First-principles data

According to r²SCAN, Pt3Pd7 (space group P-1) has a lattice constant a of 3.926 Å, a lattice constant b of 5.521 Å and a lattice constant c of 7.317 Å.
At the GGA-PBEsol level, Cd2Zn4SeTe5 (space group No. 156) shows a lattice constant a of 4.330 Å and a lattice constant c of 21.39 Å.
At the r²SCAN level, a zinc-on-copper substitution (Zn_Cu) in SrYCuSe3 (space group No. 63) (site fraction 1/6) shows a lattice constant a of 4.080 Å, a lattice constant b of 13.60 Å, a lattice constant c of 10.66 Å, a mean distance from the doped site to its 4 nearest neighbours of 2.454 Å and a change in volume per atom of 0.540 %.
According to r²SCAN, Sr3Rh8B6 (space group No. 69) has a lattice constant a of 5.577 Å, a lattice constant b of 9.967 Å and a lattice constant c of 17.09 Å. In the lab, Sr3Rh8B6 (Fmmm) shows a = 5.572, b = 9.921, c = 17.118 Å (diffraction, on the paper's own axes).
According to r²SCAN, a nickel-on-copper substitution (Ni_Cu) (site 2 of 2) in Cu3Zn (space group No. 139) (site fraction 1/24) has a lattice constant a of 3.592 Å, a lattice constant c of 7.353 Å, a mean distance from the doped site to its 12 nearest neighbours of 2.547 Å and a change in volume per atom of -0.419 %.
At the r²SCAN level, Ti3Au5 (space group No. 123) shows a lattice constant a of 3.428 Å, a lattice constant c of 11.55 Å, a density of 13.80 g/cm³, a mean distance to the nearest neighbour of 2.804 Å and a shortest distance between two atoms of 2.797 Å.
At the r²SCAN level, a bismuth-on-copper substitution (Bi_Cu) in Ba2CuO3 (space group No. 71) (site fraction 1/5) shows a lattice constant a of 3.779 Å, a lattice constant b of 4.324 Å, a lattice constant c of 13.07 Å, a mean distance from the doped site to its 4 nearest neighbours of 2.201 Å and a change in volume per atom of 4.580 %.
According to GGA-PBEsol, a germanium-on-silicon substitution (Ge_Si) in Rh4NiSi2 (space group No. 166) (site fraction 1/8) has a lattice constant a of 4.032 Å, a lattice constant c of 19.72 Å, a mean distance from the doped site to its 8 nearest neighbours of 2.503 Å and a change in volume per atom of 0.728 %.
According to HSE, Ag substituting for W in WAlO4 (space group C2/m) (1 in 8) has a lattice constant a of 9.150 Å, a lattice constant b of 5.780 Å, a lattice constant c of 4.582 Å, a mean distance from the doped site to its 6 nearest neighbours of 2.188 Å and a change in volume per atom of 2.496 %.
At the r²SCAN level, a cobalt-on-nickel substitution (Co_Ni) in Zr3IrNi2Zn3 (space group No. 189) (site fraction 1/6) shows a lattice constant a of 7.070 Å, a lattice constant c of 3.297 Å, a mean distance from the doped site to its 9 nearest neighbours of 2.651 Å and a change in volume per atom of -0.164 %.
According to r²SCAN, ZrNb2Al (space group No. 123) has a lattice constant a of 4.022 Å and a lattice constant c of 4.606 Å.
According to r²SCAN, CoPS (cobalt phosphosulphide) (space group No. 31) has a lattice constant a of 3.373 Å, a lattice constant b of 4.439 Å, a lattice constant c of 5.390 Å, a density of 5.019 g/cm³, a mean distance to the nearest neighbour of 2.190 Å and a shortest distance between two atoms of 2.176 Å. Measurements on CoPS (pyrite-type derivative) find a density of 5.08 g/cm³ (298 K, tetragonal, X-ray density).
According to r²SCAN, ScCuGa2 (space group P4/mmm) has a lattice constant a of 3.994 Å and a lattice constant c of 3.982 Å.
At the r²SCAN level, a boron-on-carbon substitution (B_C) (site 2 of 2) in Zr5C3Sn2 (space group No. 12) (site fraction 1/9) shows a lattice constant a of 5.865 Å, a lattice constant b of 3.387 Å, a lattice constant c of 17.46 Å, a mean distance from the doped site to its 6 nearest neighbours of 2.382 Å and a change in volume per atom of 0.895 %.
At the r²SCAN level, an antimony-on-silver substitution (Sb_Ag) in Ti2Ag (space group No. 139) (site fraction 1/9) shows a lattice constant a of 2.925 Å, a lattice constant c of 12.12 Å, a mean distance from the doped site to its 12 nearest neighbours of 2.956 Å and a change in volume per atom of 1.192 %.
At the r²SCAN level, a silver-on-magnesium substitution (Ag_Mg) in Mg2In3MnS8 (space group No. 166) (site fraction 1/4) shows a lattice constant a of 7.570 Å, a lattice constant c of 18.36 Å, a mean distance from the doped site to its 4 nearest neighbours of 2.509 Å and a change in volume per atom of -0.300 %.
According to r²SCAN, InAl2As2Sb (space group P3m1) has a lattice constant a of 4.199 Å and a lattice constant c of 20.96 Å.
According to r²SCAN, BeHg5Te6 (space group No. 8) has a lattice constant a of 7.836 Å, a lattice constant b of 13.61 Å, a lattice constant c of 7.848 Å, a density of 7.472 g/cm³, a mean distance to the nearest neighbour of 2.678 Å and a β of the conventional cell of 109.3 °.
According to r²SCAN, AcFePb2O6 (space group No. 146) has a lattice constant a of 5.725 Å and a lattice constant c of 16.04 Å.
At the r²SCAN+D3(BJ) level, a chlorine-on-sulfur substitution (Cl_S) (next to 3 Sn) in HfSnS2Se2 (space group No. 12) (site fraction 1/8) shows a lattice constant a of 25.22 Å, a lattice constant b of 3.740 Å, a lattice constant c of 6.446 Å, a mean distance from the doped site to its 3 nearest neighbours of 2.765 Å and a change in volume per atom of 0.812 %.
According to GGA-PBEsol, a manganese-on-molybdenum substitution (Mn_Mo) (4-fold site) in beta′-molybdic anhydride (site fraction 1/8) has a lattice constant a of 7.246 Å, a lattice constant b of 7.529 Å, a lattice constant c of 10.56 Å, a mean distance from the doped site to its 4 nearest neighbours of 1.713 Å and a change in volume per atom of -2.701 %.
At the r²SCAN level, a phosphorus-on-sulfur substitution (P_S) (site 2 of 3) in Zn8S3Se2Te3 (space group No. 6) (site fraction 1/6) shows a lattice constant a of 7.068 Å, a lattice constant b of 4.005 Å, a lattice constant c of 13.51 Å, a mean distance from the doped site to its 4 nearest neighbours of 2.302 Å and a change in volume per atom of -0.036 %.
At the r²SCAN level, an aluminum-on-iron substitution (Al_Fe) (next to 2 Co, 4 Fe, 2 Ni and 4 Pt) in Fe6Co3Pt4Ni3 (space group No. 65) (site fraction 1/12) shows a lattice constant a of 7.281 Å, a lattice constant b of 7.449 Å, a lattice constant c of 7.415 Å, a mean distance from the doped site to its 12 nearest neighbours of 2.659 Å and a change in volume per atom of 0.217 %.
According to r²SCAN, BeAg2SnSe4 (space group No. 121) has a lattice constant a of 5.555 Å and a lattice constant c of 12.69 Å.